DFT results

compound, space group, case, method, remark, result, experiment
monoclinic Hg2 Pb2 S1 Te3, "C2/m, No. 12", -, DFT (LDA), doubtful: it includes the strain energy of another functional's geometry, enthalpy of formation -0.2 eV/atom, -
hexagonal molybdenum tungsten nitride MoWN₄, "P6̄m2, No. 187", +2% (112̄0) biaxial strain, CHGNet 0.3.0 (machine-learned potential), -, E_strained − E_unstrained 7.665 meV/atom; mean biaxial stress (tension positive) 6.178 GPa, -
rhombohedral lithium uranium oxide LiUO₃, "R3̄c, No. 167", -, PBEsol+U, -, hole eff. mass (directional harmonic avg.) 2.049 mₑ; largest single-site spin moment (m_max) 1.091 μB, -
monoclinic Mn-Co-Pt compound MnCo₄Pt, "P2/m, No. 10", uniaxially strained by +1.5% along [100], PBEsol+DMFT, -, largest long-lived d-shell local moment in the paramagnetic state 3.211 μB; highest instantaneous on-site magnetic moment of the d electrons 3.459 μB, -
Sb2 Te3, -, nanosheet, DFT (r2SCAN), -, cell parameter a 4.270 angstrom; b-axis length 10.73 angstrom; average nearest-neighbor distance ⟨dNN⟩ 2.907 angstrom; out-of-plane distance between the outermost atoms 6.539 angstrom, -
monoclinic C₆H₃Cl₂NO₂, "P2₁/m, No. 11", pressure: 6 GPa, r²SCAN+D3(BJ), -, cell parameter a 3.411 angstrom; b-axis length 12.87 angstrom; c-axis lattice parameter 6.431 angstrom; ρ 2.281 g/cm3; average nearest-neighbor distance ⟨dNN⟩ 1.264 angstrom; distance from oxygen to the closest atom in its first coordination shell 1.226 angstrom, "C6H3Cl2NO2 (P21/m): a = 3.812, b = 13.645, c = 6.898 Å (single crystal, 100 K, single-crystal X-ray diffraction, on the paper's own axes)"
trigonal Co-Pd-Ni compound Co₄Pd₃Ni₃, "P3m1, No. 156", uniaxially strained by +1% along [112̄0], HISS, -, magnetization M 1.2 Bohr magnetons per atom, -
C7H8As2O2, Cc, -, HSE06+D3, -, mean distance between the As site and its first-shell neighbors 1.659 angstrom, -
monoclinic Br2 Nb1 Se1, "C2, No. 5", -, r²SCAN+D3(BJ), doubtful, electron effective mass 1.40 mₑ, -
LiNbO3-type MgTiO₃, -, "+2.25% [11̄00] uniaxial strain, lateral dimensions fixed", DD-RSH-CAM, -, calculated minimum direct band gap 6.811 eV, unstrained MgTiO3 (R-3): band gap 3.7 eV (298 K)
InGaWO6, P-31c, -, hybrid DFT (HSE06), -, calculated bandgap energy 4.0 eV, -
monoclinic cesium titanium oxide Cs₄TiO₄, "C2/m, No. 12", -, DFT (r2SCAN), doubtful, hole eff. mass (directional harmonic avg.) 6.499 mₑ, -
orthorhombic niobium vanadium antimonide NbV₂Sb, "Ama2, No. 40", -, hybrid DFT (HSE06), -, atomic volume 16 Å³/atom, -
Au6CdBi, Pmm2, -, hybrid DFT (HSE06), -, calculated bandgap energy 0.0 eV, -
orthorhombic Al5 Sb3 Te3, "Pmm2, No. 25", +1% (001) biaxial strain, DD-RSH-CAM, -, calculated bandgap energy 1.4 eV, -
TiMnPd6, P4/mmm, -, DFT (PBEsol), -, magnetization M 0.5 Bohr magnetons per atom, -
rhombohedral Cl1 F6 Rb1, "R3̄m, No. 166", -, SCAN, -, calculated bandgap energy 3.6 eV, -
cubic Fe-Mn-Pd compound Fe₂MnPd, "Fm3̄m, No. 225", -, revTPSS, -, magnetization M 2.4 Bohr magnetons per atom, -
tetragonal Br1 Cl5 Rb2 Ti1, "I4mm, No. 107", uniaxially strained by +1.5% along [110], mTASK, -, calculated bandgap energy 2.9 eV, -
hexagonal Cl2 I1 Li1, "P6₃/mmc, No. 194", pressure: 2 GPa, TASK, -, strong-absorption onset (α = 10 μm⁻¹) 4.234 eV; reflectance at 589 nm 11.55 %; index of refraction at 589 nm 2.030; absorption index k at 589 nm 0.016; index of refraction at 193 nm 0.965; absorption index k at 193 nm 0.418, -
rhombohedral Ru-Pt-Ag-Cu compound RuPt₂AgCu₄, "R3̄m, No. 166", +0.5% (112̄0) biaxial strain, DFT (PBEsol), -, calculated bandgap energy 0.0 eV, -
Na2CdZnF6, Fm-3m, -, hybrid DFT (HSE06), -, electron effective mass 0.49 mₑ, -
trigonal Mg3 Pb3 S1 Se5, "P3m1, No. 156", -, DFT (PBEsol), -, hole eff. mass (directional harmonic avg.) 0.243 mₑ, -
ZrSeTe, I212121, -0.5% uniaxial strain along [010], M06-2X, -, calculated bandgap energy 3.8 eV, -
C4H4O2, P21, -, rVV10, -, calculated bandgap energy 3.4 eV, -
monoclinic Ag-Cu-Co-Sn compound Ag₂Cu₃CoSn₂, "Pm, No. 6", -, PET-OMat-S (machine-learned potential), -, atomic volume 16 Å³/atom, -
4H-SiC, P63mc, +1.5% shear strain between [1-100] and [11-20], MS2, -, hole eff. mass (directional harmonic avg.) 0.718 mₑ, "unstrained SiC (4H, P63mc): hole mass 1 m_e (density-of-states)"
trigonal Fe-Co compound Fe₂Co, "P3̄m1, No. 164", "+2.4% (0001) biaxial strain, out-of-plane dimension fixed", PBEsol+DMFT, -, largest long-lived d-shell local moment in the paramagnetic state 2.063 μB; highest instantaneous on-site magnetic moment of the d electrons 2.500 μB, -
tetragonal scheelite BiVO₄, -, -, DFT (r2SCAN), -, strong-absorption onset (α = 10 μm⁻¹) 2.522 eV; reflectance at 589 nm 24.28 %; index of refraction at 589 nm 2.943; index of refraction at 193 nm 2.591; absorption index k at 193 nm 1.794, "BiVO4 (phase not stated): refractive index 2.45 (single crystal, at 670 nm, mean refractive index)"
hexagonal C1 Te1 V2, "P6₃/mmc, No. 194", -, DFT (PBEsol), without LO-TO splitting, highest Γ-point phonon frequency 645 cm⁻¹, -
trigonal C1 Si1 Ti1 V1, "P3̄m1, No. 164", uniaxially strained by -2.4% along [0001], HSE12s, -, calculated bandgap energy 0.0 eV, -
MgMoN2, R-3m, -, SevenNet-0 (machine-learned potential), without LO-TO splitting, highest Γ-point phonon frequency 629 cm⁻¹, -